BaTaIrO6 in P312 / SCAN+rVV10 / ΔH_f -2.29 eV/atom
USrBa2O6 in R-3, No. 148 / MACE-MPA-0 (machine-learned potential) / ΔH_f -3.24 eV/atom; vs observed: USrBa2O6 (perovskite type): formation enthalpy -3257.3 kJ/mol (298.15 K, solution calorimetry)
Ni3CoSi4 in Pmc2_1, No. 26, -3% biaxial strain in the (001) plane / GGA-PBEsol / density of states N(E) averaged over approximately E_F ± 0.4 eV 0.283 states/eV per atom / strain energy 19.30 meV per atom / direction-averaged in-plane stress σ_ip (positive for tension) -9.167 GPa
Cs2KHTe2O8 in C2/m / GGA-PBEsol / cell volume per atom 19.9 A^3/atom
Nb2RuCo3 in R-3m, +3% biaxial strain in the (0001) plane / rMS-RPBEl / density of states N(E) averaged over approximately E_F ± 0.2 eV 1.508 states/eV per atom
HgCuLiSiS4 in I-4, No. 82 / HSE12s / calculated band gap 2.38 eV
ZnLiNaS2 in Cm, No. 8, on the lattice of NaLiMnS2 / HSE / calculated band gap 2.85 eV; vs observed: unstrained ZnLiNaS2 (alloy, P-3m1): band gap 3.41 eV (UV-Vis transmission)
BiSc4S3 in I4/mmm, No. 139, -2% uniaxial strain along [110] / PET-OMAD-S (machine-learned potential) / cell volume per atom 19.4 A^3/atom
ordered Ba0.5Sr0.5CuSF in P4mm, No. 99 / vdW-DF2 / wavenumber of the lowest-lying optical phonon at the Brillouin zone centre (negative if imaginary) -45.06 cm⁻¹
TiWAl10 in P312, +1.5% biaxial strain in the (0001) plane, other dimensions held / HSE (remark: doubtful) / highest spin magnetic moment among all atomic sites 0.888 Bohr magnetons
ScZrB4 in P6/mmm, No. 191 / r²SCAN / cell volume per atom 10.2 A^3/atom
SnAuCu in I4/mmm, No. 139, +3% biaxial strain in the (001) plane / r²SCAN / density of states N(E) averaged over approximately E_F ± 0.2 eV 0.319 states/eV per atom / direction-averaged in-plane stress σ_ip (positive for tension) 2.429 GPa
RhIrCr4Si2 in P-4m2, No. 115 / PET-OMat-S (machine-learned potential) / elastic stiffness constant C44 88.47 GPa / ν_H 0.312 / longitudinal wave velocity of the polycrystalline aggregate 6.005 km s⁻¹ / S-wave velocity of the polycrystalline material 3.139 km s⁻¹ / Θ_D (elastic) 448.6 K
Co2Ta in Fd-3m, No. 227, at 3 GPa / HSE / magnetization M 0.70 μB per atom
BaSrSnO4 in Cmcm / GGA-PBEsol / ΔH_f -2.49 eV/atom
Pt5FeV2 in Cmmm, No. 65 / GGA-PBEsol (remark: doubtful) / cell volume per atom 14.0 A^3/atom
InAuF5 in P4/n, No. 85 / r2SCAN+D3(BJ) (remark: doubtful: differences from other cells or methods may come from unequal k-meshes, smearings or other settings) / density of states N(E) averaged over approximately E_F ± 0.4 eV 0.176 states/eV per atom
α-WB / GGA-PBEsol / ΔH_f -0.43 eV/atom; vs observed: formation enthalpy -63 kJ/mol, or -0.326 eV/atom (α, tetragonal Bg α-MoB-type, 298 K)
GaFeMnV in F-43m, No. 216, +3.6% uniaxial strain along [111] / rVV10 / μ_orb of the most magnetic element 0.032 Bohr magnetons / strain energy 14.38 meV per atom / uniaxial normal stress (compression negative) 10.08 GPa
In3GaAs3Sb in Cm / r²SCAN / calculated band gap 0.00 eV
SnAu in R-3m, No. 166 / LDA / density of states N(E) averaged over approximately E_F ± 0.2 eV 0.426 states/eV per atom / average Fermi velocity 13.37 10⁵ m/s
Cd2AgCe in P4_2/mmc, No. 131 / GGA-PBEsol / mass density 8.654 g/cm3 / average nearest-neighbor distance ⟨d_NN⟩ 2.975 Å / unit-cell edge length a 7.555 Å / cell length c 6.358 Å
Ga2Ni4GdLa in P-6m2, No. 187 / r²SCAN / S-wave velocity of the polycrystalline material 2.128 km s⁻¹ / Θ_D (elastic) 274.0 K
ZrTa2C3 in I4/mmm / SevenNet-0 (machine-learned potential) / cell volume per atom 11.8 A^3/atom
Ga2Se2S in R3m / vdW-DF-cx / ν_H 0.308
YAgSe2 in P-421m / GGA-PBEsol / calculated band gap 0.94 eV
IrBa2O6 in Fm-3m, No. 225, +4.5% biaxial strain in the (110) plane, other dimensions held / HISS / calculated band gap 0.00 eV
InFe in P6/mmm, No. 191, spins parallel / r2SCAN+SOC / magnetization M 1.16 μB per atom
Sn2BiInSe2S3 in Cm / GGA-PBEsol / ΔH_f -0.42 eV/atom
Au2AgCo3Sb6 in R-3, No. 148 / r²SCAN / mass density 9.820 g/cm3 / average nearest-neighbor distance ⟨d_NN⟩ 2.628 Å / unit-cell edge length a 7.108 Å / cell length c 16.34 Å / mean distance between the gold site and the 8 closest atoms 2.844 Å
CuAg2OsO4 in P2/m, No. 10 / r²SCAN / calculated band gap 0.00 eV
PtVSe2Te2 in P-6m2, No. 187 / rev-vdW-DF2 / magnetization M 0.09 μB per atom